Nb4N3 (Cmmm)
functional: r²SCAN+D3(BJ)
volume per atom: 11.8 Å³ per atom

Cs3Au2Br (Immm), at 4 GPa
functional: PET-OMat-S (machine-learned potential)
remark: doubtful: it relaxed to a cell whose proportions differ from the given one's by over 8%
volume per atom: 38.6 Å³ per atom

In<sub>2</sub>CO (I-42d)
functional: PBEsol
volume per atom: 16.2 Å³ per atom

In<sub>5</sub>Al<sub>2</sub>P<sub>7</sub> (R3m)
functional: PBEsol
lowest zone-center optical phonon frequency (negative if imaginary): 32.22 cm⁻¹

VCrC (P3m1)
functional: TPSS
average DOS within approximately ±0.2 eV of the Fermi level: 0.553 states/eV per atom
mean magnitude of the group velocity on the Fermi surface: 3.560 10⁵ m/s

LaNbO<sub>4</sub> (I4<sub>1</sub>/a), -3% uniaxial strain along [001]
functional: r²SCAN+SOC
strain energy per atom: 5.503 meV per atom
stress along the uniaxial loading direction (positive for tension): -4.194 GPa

SnZrCl<sub>6</sub> (R-3), +1.6% uniaxial strain along [0001], other dimensions held
functional: HSE06
average nearest-neighbor distance: 2.523 Å
d<sub>min</sub>(Zr–first shell): 2.474 Å
longest Zr bond length in the first coordination shell: 2.474 Å

ordered Ga<sub>0.5</sub>Al<sub>0.5</sub>N (R3m), at 2 GPa
functional: N12
calculated direct band gap: 3.071 eV

MgPtNiZn (I-4m2)
functional: r2SCAN
E<sub>f</sub>: -0.50 eV per atom

W<sub>5</sub>Au (Cmmm)
functional: EAM (force field)
remark: without LO-TO splitting
maximum zone-center phonon frequency (no LO-TO splitting): 206 cm⁻¹

Li2TlAsBr6 (R-3)
functional: HSE06
E<sub>f</sub>: -1.08 eV per atom

AgGaSnS<sub>4</sub> (I-4)
functional: PBEsol
Debye temperature from elastic constants: 231.8 K

RbLiHgTe (F-43m)
functional: AM05
calculated E<sub>g</sub>: 1.29 eV

CsCl-type RhIn, -2% biaxial strain in the (001) plane
functional: PBEsol+DMFT
largest long-lived d-shell local moment in the paramagnetic state: 0.038 Bohr magnetons
instantaneous d-shell moment (maximum over sites): 1.139 Bohr magnetons
effective mass enhancement: 1.113

Nb<sub>4</sub>CN<sub>3</sub> (Cmm2)
functional: PBEsol+DMFT
calculated E<sub>g</sub>: 0.00 eV

CoPt<sub>3</sub> (C2/m), +3.6% biaxial strain in the (001) plane
functional: PBEsol+DMFT
largest long-lived d-shell local moment in the paramagnetic state: 1.831 Bohr magnetons
instantaneous d-shell moment (maximum over sites): 1.999 Bohr magnetons

BeAl2Te3Se (P1), +3% uniaxial strain along [100]
functional: LDA
calculated direct band gap: 1.465 eV

IrRhZnAl (F-43m)
functional: PBEsol
electrical resistivity at 300 K: 2.9 uOhm cm

L12 TaCo<sub>3</sub> (Pm-3m)
functional: RPA@r²SCAN
E<sub>f</sub>: -0.13 eV per atom

PbTe (P21/m), at 1.5 GPa
functional: SevenNet-0 (machine-learned potential)
volume per atom: 34.1 Å³ per atom
lab value: PbTe (Fm-3m) at ambient pressure: volume = 33.60 Å³/atom (diffraction)

monoclinic K2AsBr5 (C2), on the lattice of K2SbBr5
functional: PBEsol
remark: without LO-TO splitting
maximum zone-center phonon frequency (no LO-TO splitting): 232 cm⁻¹

Ba3B2Ti3O12 (P-62m), -0.8% biaxial strain in the (0001) plane
functional: r2SCAN
a-axis lattice constant: 8.729 Å
lattice parameter c: 3.838 Å
calculated density: 5.043 g cm⁻³
average nearest-neighbor distance: 1.802 Å
d<sub>min</sub>(Ba–first shell): 2.689 Å
longest Ba bond length in the first coordination shell: 3.279 Å
lab value: unstrained Ba3B2Ti3O12 (P-62m): a = 8.738, c = 3.942 Å (diffraction)

tetragonal Ag1 Ge1 In1 S4 (I-4)
functional: r2SCAN
E<sub>f</sub>: -0.53 eV per atom

Sc<sub>2</sub>Co<sub>4</sub>BCSi<sub>2</sub> (Amm2)
functional: HISS
aggregate shear-wave velocity V<sub>S</sub>: 4.965 km/s
Debye temperature from elastic constants: 734.9 K